According to r²SCAN, Ti2HfCN2 (Imm2, #44) (+0.5% uniaxial strain along [100]) has a mean density of states in a window of roughly ±0.2 eV centred on EF of 0.353 states/eV per atom.
According to optB88-vdW, B2 nickel monoaluminide (Pm-3m, #221) has a mean density of states in a window of roughly ±0.2 eV centred on EF of 0.419 states/eV per atom, a Fermi-surface average of vF of 7.406 10⁵ m/s, a Hill-averaged shear modulus GH of 70.66 GPa, an isotropic Young's modulus in the Voigt–Reuss–Hill (VRH) scheme of 184.1 GPa, an elastic stiffness constant C11 of 205.4 GPa and an elastic stiffness constant C12 of 131.0 GPa. When it is measured, the shear modulus is 71.5 GPa (B2, 298 K), the Young's modulus is 193 GPa (polycrystal, 295 K), the C11 is 199 GPa and the C12 is 143 GPa (B2, single crystal, 298 K).
At the PW91 level, Fe2PI (P-6m2, #187) shows a mean density of states in a window of roughly ±0.2 eV centred on EF of 1.123 states/eV per atom, a Fermi-surface average of vF of 2.309 10⁵ m/s, a DOS spin polarization near EF of -35.56 % and a maximum local spin moment of 2.288 Bohr magnetons.
According to LDA, the Pd-Fe compound Pd3Fe (Pm-3m, #221) (on the lattice of Ni3Fe) has a mean density of states in a window of roughly ±0.2 eV centred on EF of 1.067 states/eV per atom, a Fermi-surface average of vF of 3.072 10⁵ m/s, a DOS spin polarization near EF of -47.84 % and a maximum local spin moment of 2.708 Bohr magnetons. In the lab, unstrained Pd3Fe (Cu3Au type, Pm-3m) shows an ordered moment of 2.73 μB (for Fe, 300 K, neutron diffraction and magnetization).